First-principles data

Compound & Symmetry & System & Method & Remark & Average volume per atom [A^3/atom] & measured \\
\hline
Y2InAlS6 & R3 & - & DFT (r2SCAN) & - & 22.4 & - \\
Sc5N4 & R-3m & - & vdW-DF3-opt1 & - & 12.7 & - \\
HgGaBr4 & P-1 & - & HSE06+D3(BJ) & - & 30.4 & - \\
La3As2P & P-3m1 & - & HSEsol & - & 28.2 & - \\
Na2MgZnSb2 & P-4m2 & - & AM05 & - & 26.3 & - \\
Ga4Al2As5Sb & P3m1 & - & DFT (r2SCAN) & - & 23.9 & - \\
Ba2SrCaCd & P4/mmm & - & DFT-PBEsol & - & 52.1 & - \\
HfV4Mo3 & P4/mmm & - & DFT-PBEsol & - & 14.7 & - \\
tau-MnAl & P4/mmm & -1.6% biaxial strain in the (110) plane & hybrid DFT (HSE06) & doubtful & 14.9 & - \\
LaInAl3 & I4mm & - & OFR2 & - & 22.2 & - \\
ZnGa2Se4 & P-42m & - & AM05 & - & 23.8 & - \\
SrCaYAgSe4 & P2/m & - & MS0 & - & 26.6 & - \\
Mg5S4Te & I-4m2 & -1% (001) biaxial strain & MACE-MPA-0 (machine-learned potential) & - & 25.2 & - \\
CsGaS2 & R-3m & - & PET-MAD-S 1.6 (machine-learned potential) & - & 23.9 & CsGaS2 (C2/c): volume = 30.83 Å³/atom (diffraction) \\
HfTiTe4 & P2/m & at 3 GPa & HSE06+D3(BJ) & - & 24.7 & - \\
CaLa2SiO6 & R-3 & - & MACE-MPA-0 (machine-learned potential) & - & 12.6 & - \\
Ti2GaN & R-3m & P = 10 GPa & optB86b-vdW & - & 12.2 & - \\
BaZn2O3 & Immm & - & DFT-PBEsol & - & 13.2 & - \\
MgHgZn2O4 & P3m1 & - & HSE03 & - & 13.1 & - \\
TiPtAuAg & I-4m2 & - & hybrid DFT (HSE06) & - & 16.0 & - \\
Cd3ZnS3Se & P3m1 & - & DFT-PBEsol & - & 24.1 & - \\
LiCd2GaTe4 & I-42m & - & DFT-PBEsol & - & 31.7 & - \\
Fe4ZrSi3 & P4/mmm & - & hybrid DFT (HSE06) & - & 11.3 & - \\
Ta3VCo2 & Fmm2 & - & PET-OMat-S (machine-learned potential) & - & 14.9 & - \\
HfO2 & P42/nmc & - & hybrid DFT (HSE06) & - & 10.9 & HfO2 (P21/c): volume = 11.53 Å³/atom (diffraction) \\
InAl3P2SbAs & Amm2 & P = 4.5 GPa & DFT (r2SCAN) & - & 23.0 & - \\
YAgSn2S4 & P2/m & +2% uniaxial strain along [001] & DFT (LDA) & - & 21.7 & - \\
hexagonal diamond Sn & P6_3/mmc & - & MS2 & - & 34.8 & Sn (I41/amd): volume = 27.05 Å³/atom (diffraction) \\
Hf4C2AsTe & P-6m2 & - & BEEF-vdW & - & 16.8 & - \\
SrNiCuZn & R3m & - & DFT (r2SCAN) & - & 19.9 & - \\
TaNbWMo & I4/mmm & -0.5% biaxial strain in the (001) plane & DFT-PBEsol & - & 16.3 & - \\
Ti3NbN4 & I4/mmm & - & hybrid DFT (HSE06) & - & 9.6 & - \\